DFT results

We ran DFT (PBEsol) on orthorhombic indium(II) sulfide and found that its K_0 is 33 GPa.

When ordered Hf1.5Zr0.5N (space group Amm2) is calculated with SevenNet-l3i5 (machine-learned potential), the K_0 is 176 GPa.

When wurtzstannite AZTS is calculated with DFT (PBEsol), the K_0 is 65 GPa.

When NbO3Pb (space group Pm-3m) is calculated with DFT (PBE), the K_0 is 178 GPa.

We ran MACE-MPA-0 (machine-learned potential) on Al2As5In5P2 (space group R3m) and found that its K_0 is 61 GPa.

When manganese(II) selenate (space group Cmcm) is calculated with MACE-MPA-0 (machine-learned potential) (remark: not the ground state), the K_0 is 59 GPa.

We ran MACE-MPA-0 (machine-learned potential) on MnCr2Te4 (space group C2/m) and found that its K_0 is 39 GPa.

We ran DFT (PBEsol) on Au2Gd (space group P6/mmm) (3 GPa) and found that its K_0 is 110 GPa.

We ran SevenNet-0 (machine-learned potential) on ZrVIrSi2 (space group I-4m2) and found that its K_0 is 176 GPa.

We ran SevenNet-0 (machine-learned potential) on CaCuSi (space group P-62m) and found that its K_0 is 75 GPa.

When BaAl2 (space group P4/nmm) is calculated with DFT (PBEsol), the K_0 is 29 GPa.

We ran DFT (PBEsol) on GaAlAsSb (space group Pmm2) and found that its K_0 is 60 GPa.

When MgCaZnO3 (space group P3m1) is calculated with DFT (PBEsol), the K_0 is 106 GPa.

We ran SevenNet-0 (machine-learned potential) on CMo2N4Nb3 (space group Amm2) and found that its K_0 is 296 GPa.

We ran PET-OMat-S (machine-learned potential) on CSi5 (space group Imm2) and found that its K_0 is 110 GPa.

We ran MACE-MPA-0+D3(BJ) (machine-learned potential) on Cd2MgTe4Zn (space group Cm) and found that its K_0 is 41 GPa.

When Ge2O8SiSn (space group Immm) is calculated with SevenNet-0 (machine-learned potential), the K_0 is 197 GPa.

We ran rVV10 on PdSeS (space group Pca21) and found that its K_0 is 46 GPa.

We ran PET-MAD-S 1.6 (machine-learned potential) on ordered YCl1.5Br1.5 (space group Pm) and found that its K_0 is 16 GPa.

When antiperovskite La3InO (space group Pm-3m) is calculated with DFT (PBEsol), the K_0 is 73 GPa.

We ran DFT-LDA on chalcopyrite zinc tin diarsenide and found that its K_0 is 64 GPa.

When B2 ruthenium monoaluminide (space group Pm-3m) is calculated with DFT (PBEsol), the K_0 is 218 GPa. When it is measured, the bulk modulus is 208 GPa.

When Ca3In2 (space group P4/mbm) is calculated with AM05, the K_0 is 32 GPa.

We ran rev-vdW-DF2 on 2H-WTe2 (space group P63/mmc) and found that its K_0 is 40 GPa.

We ran SevenNet-l3i5 (machine-learned potential) on SSe2Te2Zn5 (space group R3m) and found that its K_0 is 52 GPa.

We ran PET-OMat-S (machine-learned potential) on Zn3SSeTe (space group P3m1) and found that its K_0 is 53 GPa.

When Na2NbO6Ta (space group R3) is calculated with MACE-MPA-0 (machine-learned potential), the K_0 is 111 GPa.

When ordered AlAs0.5P0.5 (space group R3m) is calculated with PET-OMat-S (machine-learned potential), the K_0 is 74 GPa.

When wurtzite MgSe (space group P63mc) is calculated with DFT (PBEsol), the K_0 is 48 GPa. In experiments on MgSe (Fm-3m), the bulk modulus is 62.8 GPa (powder, energy-dispersive X-ray diffraction under pressure).

We ran SevenNet-l3i5 (machine-learned potential) on CuSbTi (space group P6_3/mmc) and found that its K_0 is 133 GPa.

When AlB2-type WB2 (space group P6/mmm) is calculated with PET-OMAD-S (machine-learned potential), the K_0 is 307 GPa. Experiment gives WB2 (P63/mmc) a bulk modulus of 349 GPa (powder, ultrasonic).

When CoMoNiSi6 (space group Imm2) is calculated with PET-OMat-S (machine-learned potential), the K_0 is 150 GPa.